[r²SCANh] Rb2SeCl4IBr in I4mm: calculated VBM–CBM gap = 2.42 eV
[r2SCAN meta-GGA] Rb2HfBr4I2 in C2/m, monoclinic, uniaxial strain ε = +1.2% along [010]: calculated VBM–CBM gap = 3.17 eV
[HSE06 hybrid DFT] Zn4SSeTe2 in Cm, +3% uniaxial strain along [010], other dimensions held: calculated VBM–CBM gap = 1.24 eV
[DD-RSH-CAM] wurtzite GaP, (11-20) plane strained biaxially by -1.5%: calculated VBM–CBM gap = 1.90 eV [observed: GaP (P63mc): band gap 2.19 eV (nanostructure, film, 10 K, photoluminescence excitation)]
[HSE06+D3(BJ)] ordered Hf0.25Zr0.25Ti0.5S2 in P3m1, trigonal, uniaxial strain ε = -2% along [11-20]: calculated VBM–CBM gap = 0.94 eV
[optB86b-vdW] Pb4Bi in P-3m1, trigonal: calculated VBM–CBM gap = 0.00 eV
[HSE06 hybrid DFT] ordered Al0.25Ga0.75Te in Pm-3m, cubic: calculated VBM–CBM gap = 0.00 eV
[DD-r²SCANH] ordered La2Si1.5Ge0.5O7 in Pm, monoclinic, using the Y4Si3GeO14 cell parameters: calculated VBM–CBM gap = 7.88 eV
[HISS] TaAu in P4/mmm, tetragonal: calculated VBM–CBM gap = 0.00 eV
[HSEsol] MgScNO in P4/mmm, tetragonal, at 2.5 gigapascals: calculated VBM–CBM gap = 1.86 eV
[HISS] TiCu2 in P6/mmm, hexagonal: calculated VBM–CBM gap = 0.00 eV
[MS2] LiGaCl4 in I-4, tetragonal: calculated VBM–CBM gap = 5.44 eV
[HSE06 hybrid DFT] Ge5SnS5Te in P3m1, -3.6% biaxial strain in the (0001) plane, other dimensions held: calculated VBM–CBM gap = 0.00 eV
[DFT (PBEsol)] Y2Pt3NiAl2 in P3m1, trigonal: calculated VBM–CBM gap = 0.00 eV
[HSE06 hybrid DFT] Sr5SSe4 in I4/mmm, at 1 GPa: calculated VBM–CBM gap = 3.08 eV
[r2SCAN meta-GGA] In2C3N6 in C2/m, monoclinic, uniaxial strain ε = -3% along [100]: calculated VBM–CBM gap = 1.70 eV
[DD-r²SCANH] ZrSHCl in R3m, rhombohedral, uniaxially strained by +2.4% along [1-100], zero transverse strain: calculated VBM–CBM gap = 3.27 eV
[HISS+SOC] In2Al4P3As3 in P3m1, trigonal: calculated VBM–CBM gap = 1.48 eV
[HSE06 hybrid DFT] beta-KrF2, at 2 gigapascals: calculated VBM–CBM gap = 4.59 eV
[HSE12s] Sn3S2Se in P4/mmm, tetragonal: calculated VBM–CBM gap = 0.00 eV
[DFT (PBEsol)] TiTaAgAl in Pmmm, orthorhombic, using the TiTaRuAl cell parameters: calculated VBM–CBM gap = 0.00 eV
[r²SCAN+SOC] PbO2 in I41/amd, tetragonal: calculated VBM–CBM gap = 0.15 eV [observed: PbO2 (β, P42/mnm): optical gap 1.7 eV]
[HSE06 hybrid DFT] ordered In0.2Al0.8As0.4P0.6 in R3m, rhombohedral: calculated VBM–CBM gap = 1.94 eV
[HSE06 hybrid DFT] La2Ni2Zn in C2/m, monoclinic: calculated VBM–CBM gap = 0.00 eV